DFT results

CGaMnZr in P-6m2 by PBEsol → ρ 7.003 g/cm^3, average nearest-neighbor distance ⟨dNN⟩ 2.249 angstrom, unit-cell parameter a 3.114 angstrom, unit-cell edge length c 12.87 angstrom, ⟨d⟩ from the Zr site to its 3 NNs 2.261 angstrom
Au2SeSiTe3Zn in P1 by PBEsol → ρ 7.028 g/cm^3, average nearest-neighbor distance ⟨dNN⟩ 2.505 angstrom, unit-cell parameter a 7.117 angstrom, b 7.147 angstrom, unit-cell edge length c 9.075 angstrom, first-shell ⟨d⟩ at the Zn site 2.890 angstrom
B2 AlIr, +3% uniaxial strain along [110] by r2SCAN → ρ 13.36 g/cm^3, average nearest-neighbor distance ⟨dNN⟩ 2.575 angstrom, smallest first-neighbour distance of iridium 2.575 angstrom, distance from Ir to its farthest first-shell neighbor 2.638 angstrom, mean transverse strain ε_trans -0.735 %; vs observed: unstrained AlIr (Pm-3m): density 13.709 g/cm³ (X-ray)
Se5Sn6 in C2/m by r2SCAN → ρ 6.083 g/cm^3, average nearest-neighbor distance ⟨dNN⟩ 2.829 angstrom, unit-cell parameter a 7.105 angstrom, b 13.20 angstrom, unit-cell edge length c 6.993 angstrom, lattice angle β of the conventional cell 112.9 deg
MnCu2Sn in I4/mmm by PBEsol (remark: not the ground state) → ρ 8.720 g/cm^3, average nearest-neighbor distance ⟨dNN⟩ 2.705 angstrom, unit-cell parameter a 3.917 angstrom, unit-cell edge length c 7.463 angstrom, ⟨d⟩ from the Cu site to its 14 NNs 2.870 angstrom
CrLiO2 in C2/m by PBEsol → ρ 4.456 g/cm^3, average nearest-neighbor distance ⟨dNN⟩ 2.002 angstrom, unit-cell parameter a 4.854 angstrom, b 2.905 angstrom, unit-cell edge length c 5.076 angstrom, lattice angle β of the conventional cell 108.8 deg
KLaSe2 in R-3m by PBEsol → ρ 4.447 g/cm^3, average nearest-neighbor distance ⟨dNN⟩ 3.080 angstrom, unit-cell parameter a 4.386 angstrom, unit-cell edge length c 22.59 angstrom, ⟨d⟩ from the La site to its 6 NNs 2.997 angstrom; vs observed: a = 4.405 Å (single crystal, 300 K, single-crystal X-ray diffraction)
Co3Ni3Ru2 in Pmmm by PBEsol → ρ 10.47 g/cm^3, average nearest-neighbor distance ⟨dNN⟩ 2.491 angstrom, unit-cell parameter a 3.513 angstrom, b 3.533 angstrom, unit-cell edge length c 7.096 angstrom, ⟨d⟩ from the Ru site to its 12 NNs 2.497 angstrom
Ge2PbSn in Pmc21 by r2SCAN → ρ 6.474 g/cm^3, average nearest-neighbor distance ⟨dNN⟩ 2.674 angstrom, unit-cell parameter a 4.389 angstrom, b 7.614 angstrom, unit-cell edge length c 7.232 angstrom, ⟨d⟩ from the Pb site to its 4 NNs 2.732 angstrom
In6AlAs6P in R3m by r2SCAN → ρ 5.208 g/cm^3, average nearest-neighbor distance ⟨dNN⟩ 2.578 angstrom, unit-cell parameter a 4.255 angstrom, unit-cell edge length c 72.99 angstrom, ⟨d⟩ from the P site to its 4 NNs 2.532 angstrom
Nb3Ru3Ga2 in R3m by r2SCAN → ρ 9.815 g/cm^3, average nearest-neighbor distance ⟨dNN⟩ 2.664 angstrom, unit-cell parameter a 4.413 angstrom, unit-cell edge length c 21.71 angstrom, first-shell ⟨d⟩ at the Nb site 2.792 angstrom
GeS2Se2W in C2/m by r2SCAN+rVV10 → ρ 6.201 g/cm^3, average nearest-neighbor distance ⟨dNN⟩ 2.462 angstrom, unit-cell parameter a 13.15 angstrom, b 3.426 angstrom, unit-cell edge length c 6.358 angstrom, lattice angle β of the conventional cell 116.5 deg
CdPbS3Sn in Imm2 by r2SCAN → ρ 6.167 g/cm^3, average nearest-neighbor distance ⟨dNN⟩ 2.761 angstrom, unit-cell parameter a 4.029 angstrom, b 5.836 angstrom, unit-cell edge length c 12.24 angstrom, ⟨d⟩ from the S site to its 6 NNs 2.889 angstrom
half-Heusler NiSbY by r2SCAN → ρ 7.045 g/cm^3, average nearest-neighbor distance ⟨dNN⟩ 2.742 angstrom, unit-cell parameter a 6.333 angstrom, ⟨d⟩ from the Y site to its 4 NNs 2.742 angstrom; vs observed: a = 6.312 Å (diffraction)
AlIn2N3 in I4/mmm by r2SCAN → ρ 7.277 g/cm^3, average nearest-neighbor distance ⟨dNN⟩ 2.133 angstrom, unit-cell parameter a 3.187 angstrom, unit-cell edge length c 13.42 angstrom, ⟨d⟩ from the N site to its 6 NNs 2.249 angstrom
BGaIn4N6 in P3 by r2SCAN → ρ 6.701 g/cm^3, average nearest-neighbor distance ⟨dNN⟩ 1.874 angstrom, unit-cell parameter a 5.749 angstrom, unit-cell edge length c 5.402 angstrom, ⟨d⟩ from the B site to its 4 NNs 1.653 angstrom
C4H6O2Se2 in P-1 by r2SCAN+D3(BJ) → ρ 2.543 g/cm^3, average nearest-neighbor distance ⟨dNN⟩ 1.226 angstrom, b 5.835 angstrom, unit-cell edge length c 10.53 angstrom, first-shell ⟨d⟩ at the Se site 1.975 angstrom
Cd3HgSSe3 in P3m1 by PBEsol → ρ 6.077 g/cm^3, average nearest-neighbor distance ⟨dNN⟩ 2.598 angstrom, unit-cell parameter a 4.272 angstrom, unit-cell edge length c 13.95 angstrom, ⟨d⟩ from the Hg site to its 4 NNs 2.602 angstrom
C3Ge3Si5Zr in P3m1 by r2SCAN → ρ 4.500 g/cm^3, average nearest-neighbor distance ⟨dNN⟩ 2.088 angstrom, unit-cell parameter a 3.216 angstrom, unit-cell edge length c 20.01 angstrom, ⟨d⟩ from the Zr site to its 10 NNs 3.056 angstrom
Mg6Se8Ti in Fm-3m by HSE06 → ρ 4.281 g/cm^3, average nearest-neighbor distance ⟨dNN⟩ 2.655 angstrom, unit-cell parameter a 10.86 angstrom, first-shell ⟨d⟩ at the Se site 2.698 angstrom
CsO8ScSe2 in P-3m1 by r2SCAN → ρ 3.404 g/cm^3, average nearest-neighbor distance ⟨dNN⟩ 1.814 angstrom, unit-cell parameter a 5.543 angstrom, unit-cell edge length c 8.502 angstrom, ⟨d⟩ from the Cs site to its 12 NNs 3.355 angstrom
BaNiSi in P213 by r2SCAN → ρ 5.503 g/cm^3, average nearest-neighbor distance ⟨dNN⟩ 2.495 angstrom, unit-cell parameter a 6.467 angstrom, ⟨d⟩ from the Ni site to its 3 NNs 2.310 angstrom
AlBiTe in Cmc21 by r2SCAN → ρ 5.948 g/cm^3, average nearest-neighbor distance ⟨dNN⟩ 2.678 angstrom, unit-cell parameter a 3.825 angstrom, b 16.53 angstrom, unit-cell edge length c 6.421 angstrom, ⟨d⟩ from the Te site to its 3 NNs 2.651 angstrom
Mg2NbO6Sc in Fm-3m by HSE06 → ρ 3.791 g/cm^3, average nearest-neighbor distance ⟨dNN⟩ 2.118 angstrom, unit-cell parameter a 7.910 angstrom, ⟨d⟩ from the Mg site to its 12 NNs 2.797 angstrom